| compound | space group | case | theory | remark | result | expt. |
|---|---|---|---|---|---|---|
| tetraarsenic triselenide | R-3m, #166 | -0.75% uniaxial strain along [1-100] | BEEF-vdW | - | mean atomic volume 24.7 Å³/atom | - |
| SnPb2SSeTe | Amm2, #38 | - | GGA-PBEsol | - | formation energy -0.42 eV per atom | - |
| RbFeS2 | C2/c, #15 | - | r2SCAN meta-GGA | - | formation energy -1.08 eV per atom | - |
| NbPtSi | P6_3mc, #186 | - | DFT-LDA | - | formation energy -0.67 eV per atom | - |
| Nb2Fe | P-3m1, #164 | - | MACE-MPA-0 (machine-learned potential) | - | arithmetic mean of the Voigt and Reuss shear moduli 51.88 GPa; E_VRH 143.1 GPa; elastic stiffness coefficient c11 254.7 GPa; elastic stiffness coefficient c12 153.3 GPa; elastic stiffness coefficient c13 169.8 GPa; elastic stiffness coefficient c33 279.1 GPa | - |
| ordered In0.5Ga0.5I3 | C2, #5 | - | HSE06+D3(BJ) | - | bulk modulus 18 GPa | - |
| VRuCoSi3 | R3m, #160 | -2% biaxial strain in the (0001) plane | r²SCAN+rVV10 | - | mean atomic volume 13.6 Å³/atom | - |
| ordered Ag2CdIn0.5Ga0.5 | Cmmm, #65 | - | r²SCAN+SOC | - | mean atomic volume 18.6 Å³/atom | - |
| Sn2GeSe3 | P3m1 | - | DFT-LDA | - | formation energy -0.32 eV per atom | - |
| W3Ru | Fm-3m, #225 | - | GGA-PBEsol | - | computed VBM–CBM gap 0.00 eV | - |
| SrCa3Sn2O8 | Pm | - | rigid-ion Morse (force field) | - | mean atomic volume 13.6 Å³/atom | - |
| SrCaNi2Zn | Imm2 | - | HSE06 hybrid DFT | - | density of states within about 0.2 eV of the Fermi energy 0.406 states/eV per atom | - |
| SrGaSi | Pmmm, #47 | - | HSE06 hybrid DFT | - | mean atomic volume 24.0 Å³/atom | - |
| chalcopyrite magnesium silicon arsenide | - | at 1 GPa | HSE06 hybrid DFT | - | computed direct band gap 1.768 eV | MgSiAs2 (I-42d) at ambient pressure: band gap = 1.83 eV |
| In2Ga4AsP3Sb2 | C2 | - | r2SCAN meta-GGA | - | lowest Γ-point phonon frequency excluding acoustic modes (imaginary reported as negative) 48.83 cm-1 | - |
| Ta5NbC3 | P3m1, #156 | - | r²SCAN-L | doubtful: it includes the strain energy of another functional's geometry | formation energy -0.66 eV per atom | - |
| BaHfSbP | Cm | - | HSE06 hybrid DFT | - | density of states within about 0.4 eV of the Fermi energy 0.155 states/eV per atom; mixing enthalpy with respect to R-3m BaHfP2 and R-3m BaHfSb2 37.88 meV/atom | - |
| Pt2AuCu | P4/mmm | - | rev-vdW-DF2 | - | density of states within about 0.2 eV of the Fermi energy 0.962 states/eV per atom; average band velocity magnitude at EF 4.066 10⁵ m/s | - |
| TaS | I41md | - | PET-MAD-S 1.6 (machine-learned potential) | without LO-TO splitting | highest phonon wavenumber at q = 0 (without LO–TO splitting) 373 cm-1 | - |
| Sc2MnNi2Sn | P-3m1 | on the lattice of Sc2MnRu2Sn | GGA-PBEsol | - | lowest Γ-point phonon frequency excluding acoustic modes (imaginary reported as negative) 83.56 cm-1 | - |
| TlAsSe2 | R3m | - | r2SCAN meta-GGA | - | mean atomic volume 26.0 Å³/atom | TlAsSe2 (P21/c): volume = 27.29 Å³/atom (293 K, diffraction) |
| BaZnAgGe2 | I-4m2, #119 | - | r2SCAN meta-GGA | - | basal-plane resistivity due to electron-phonon scattering at 300 K 23.81 μΩ-cm; ρph(300 K) along c 26.82 μΩ-cm; total EPC strength λ 0.452; mean free path le of conduction electrons at 300 K 8.617 nm | - |
| Ag2RhCu | P4mm | on the lattice of Ir2RhCu | DFT-LDA | - | density of states within about 0.2 eV of the Fermi energy 0.925 states/eV per atom; average band velocity magnitude at EF 3.256 10⁵ m/s | - |
| Y2NiMg | P4/mmm | - | rMS-RPBEl | - | formation energy -0.22 eV per atom | - |